First-principles data

MnInTaO$_6$ (manganese indium tantalum oxide) (P4$_2$nm); r2SCAN+U; gap slope with pressure: 30.5 meV/GPa; theoretical gap slope with log volume: -6.71 eV; theoretical least direct gap slope with log volume: -6.71 eV; log moment slope with log volume: 0.60; hydrostatic bulk modulus: 220 GPa
Hf-Fe-Ni-Al compound HfFeNiAl (F$\bar{4}$3m); r²SCAN; nearest neighbours (Fe–Al): 2.62 Å; nearest neighbours (Hf–Fe): 2.62 Å; nearest neighbours (Hf–Ni): 2.62 Å
KCl$_2$F$_8$ (I422); r²SCAN; mean Bader charge (K): 0.93 e; mean Bader charge (Cl): 1.43 e; mean Bader charge (F): -0.47 e
RbLiTlCl3 (P21/m); r2SCAN+rVV10 shifted to the HSE06 gap; onset of direct absorption at 1 per μm: 5.07 eV; theoretical onset above band gap: 0.34 eV; onset of direct absorption at 10 per μm: 5.22 eV; direct absorption at 589 nm: 0.00 per μm; efficiency of an ideal solar cell 0.5 μm thick by direct absorption: 0.0 %
Hf-Ni-Ir-Ga compound HfNiIrGa (F$\bar{4}$3m); r²SCAN; bulk modulus: 201 GPa
ThCr2Si2-type TlCo2S2 (I4/mmm); r²SCAN; band centre from the Fermi level (filled shells, S 3p): -4.16 eV
SrCaGe (strontium calcium germanide) (Pnma); r²SCAN; bulk over shear modulus: 1.48; longitudinal sound speed: 4.35 km/s; transverse sound speed: 2.59 km/s; mean sound speed: 2.87 km/s; Debye temperature: 273 K; minimum lattice thermal conductivity: 0.54 W/(m K)
C$_{13}$SbN$_2$H$_{11}$Br$_2$ (Cm); r2SCAN+rVV10; volume: 12 Å³ per atom [experimental value: volume = 12.23 Å³/atom (120 K, diffraction)]
CrSnO2 (R-3m); r2SCAN+U; permittivity at 633 nm (ε1): -5.1; permittivity at 633 nm (ε2): 1.8
HfCu2Zn4 (I4/mmm); r²SCAN; states at Fermi level with spin-orbit coupling: 0.44 per eV per atom; cohesive energy with spin-orbit coupling: 2.93 eV/atom
C$_{13}$H$_{17}$BrO$_3$ (P2$_1$); r2SCAN+rVV10 shifted to the HSE06 gap; refractive index at 589 nm (along b): 1.61; refractive index at 589 nm (at 32° from a): 1.71; refractive index at 589 nm (at 11° from c): 2.02
Mn-Co-Al compound MnCo$_5$Al$_4$ (P4/mmm); r²SCAN; volume: 11 Å³ per atom